Compound; Space group; Case; Functional; Remark; Result; observed
orthorhombic LaAuAl; #44; -; DFT (r2SCAN); -; electron-phonon resistivity at 300 K 45 μΩ cm; -
orthorhombic SnO2; #62; -; SCAN+rVV10; -; volume 12 Å³ per atom; SnO2 (P42/mnm): volume = 11.92 Å³/atom (diffraction)
rhombohedral Mg2Zn3S4Te; #160; -; r2SCAN+D4; -; direction-averaged hole mass mh (harmonic mean) 0.422 mₑ; -
fluorite-type HgF2; -; -; DFT (PBEsol); -; bulk modulus B0 101 GPa; bulk modulus = 94.4 GPa (powder, high-pressure X-ray diffraction)
rhombohedral InGa5ScP7; #160; -; DFT (PBEsol); -; average electron effective mass 0.89 mₑ; -
monoclinic AlPS2Se2; #5; -; DFT (r2SCAN); -; "ρ 3.118 g/cm³; average nearest-neighbour interatomic distance 2.149 Å; a-axis lattice constant 8.156 Å; lattice constant b 8.958 Å; unit cell dimension c 5.672 Å; β (conventional cell) 134.0 deg"; -
hexagonal SrAg3Ga2; #191; -; r2SCAN+SOC; -; volume 21 Å³ per atom; -
tetragonal LiBeAs; #129; -; DFT (PBEsol); -; "a-axis lattice constant 3.717 Å; unit cell dimension c 6.152 Å; ρ 3.550 g/cm³; average nearest-neighbour interatomic distance 2.425 Å; shortest center-to-vertex distance in the As coordination polyhedron 2.319 Å; maximum distance from As to its first-shell neighbors 2.319 Å"; a = 3.749, c = 6.219 Å (ZrSiS type, single crystal, X-ray diffraction), density = 3.41 g/cm³ (ZrSiS type, single crystal)
tetragonal PbBr2; #136; -; DD-r2SCANH; -; calculated Eg^dir 4.166 eV; PbBr2 (Pnma): band gap = 4.1 eV (8 K, two-photon excitation spectroscopy)
orthorhombic MgSiAsP; #24; -; DD-r2SCANH; -; calculated Eg^dir 2.119 eV; -
hexagonal CaAlSbO; #186; -; SOGGA11; -; calculated Eg^dir 1.612 eV; -
rhombohedral VNbC; #160; -; SOGGA; -; volume 12 Å³ per atom; -
rhombohedral Cd2AlBiO6; #146; -; DFT-LDA; -; calculated Eg^dir 0.518 eV; -
orthorhombic Ta2NiIrPt2Zn2; #21; -; AM05; -; formation enthalpy -0.5 eV/atom; -
tetragonal Hf3ZrO8; #121; -; DFT (r2SCAN); -; "modulus of rigidity (Hill average) 67.13 GPa; Young's modulus (Voigt–Reuss–Hill average) 181.3 GPa; max. Γ phonon freq. (computed cell) 726.5 cm^-1; alloy formation enthalpy from the P42/nmc parent compounds HfO2 and ZrO2 0.843 meV atom⁻¹; νH 0.350"; -
tetragonal Ba2Lu2O5; #123; (001) in-plane biaxial strain of -3%; r2SCAN+D4; -; volume 17 Å³ per atom; -
cubic Ti7In; #225; -; DFT (PBEsol); -; calculated Eg 0.0 eV; -
trigonal SrNiSeO6; #149; -; DFT-LDA; -; "direction-averaged hole mass mh (harmonic mean) 2.695 mₑ; modulus of rigidity (Hill average) 61.15 GPa; Young's modulus (Voigt–Reuss–Hill average) 158.5 GPa; elastic modulus C11 266.1 GPa; elastic modulus C12 111.7 GPa"; -
tetragonal Na2MnSnS4; #82; -; DFT (PBEsol); -; "direction-averaged hole mass mh (harmonic mean) 8.735 mₑ; modulus of rigidity (Hill average) 7.36 GPa; Young's modulus (Voigt–Reuss–Hill average) 20.25 GPa; max. Γ phonon freq. (computed cell) 345.1 cm^-1; largest single-site spin moment (m_max) 4.037 μB; νH 0.376"; -
BaCdCu2O4; Cmmm; -; EV93; -; near-Fermi-level density of states (DOS, window half-width ≈ 0.4 eV) 0.358 states/eV per atom; -
cubic Cu3As; #221; -; DFT (PBEsol); -; ne − no 0.000; -
tetragonal Ti2Pt2Ni2InAl; #115; uniaxially strained by -0.5% along [001]; OFR2; -; near-Fermi-level density of states (DOS, window half-width ≈ 0.2 eV) 0.773 states/eV per atom; -
trigonal Ca5MgTe6; #157; -; DFT (PBEsol); -; "direction-averaged hole mass mh (harmonic mean) 0.323 mₑ; modulus of rigidity (Hill average) 7.68 GPa; Young's modulus (Voigt–Reuss–Hill average) 21.32 GPa; max. Γ phonon freq. (computed cell) 209.6 cm^-1; νH 0.388"; -
rhombohedral Cs3TlF4; #160; +2% biaxial strain parallel to (0001), zero out-of-plane strain; PET-MAD-S 1.6 (machine-learned potential); -; lowest optical phonon frequency at Γ (imaginary shown as negative) 23.70 cm^-1; -
AlIn2GaO6; P-6m2; -; DFT (PBEsol); -; calculated Eg^dir 2.123 eV; -
tetragonal TiTa2NbC4; #123; -; DFT (PBEsol); without LO-TO splitting; highest optical phonon frequency at Γ 690 cm^-1; -
CsRbPb2I6; Pmn21; -; PET-OMat-S+D3(BJ) (machine-learned potential); -; formation enthalpy -1.3 eV/atom; -
tetragonal ZrTe; #129; (001) in-plane biaxial strain of +2.4%; DFT-LDA; without LO-TO splitting; highest optical phonon frequency at Γ 180 cm^-1; -
Na2HgCl4; Cmmm; -; DFT (r2SCAN); doubtful; direction-averaged hole mass mh (harmonic mean) 2.106 mₑ; -
cubic TiNbF6; #225; -; DFT (PBEsol); -; bulk modulus B0 106 GPa; -
trigonal Sc2InAlN4; #156; -; DFT (r2SCAN); -; volume 14 Å³ per atom; -
orthorhombic Ga3AlN4; #25; -; LAK; -; calculated Eg 3.1 eV; Ga3AlN4 (alloy, P63mc): band gap = 3.95 eV (film, 106 nm, 300 K, spectroscopic ellipsometry)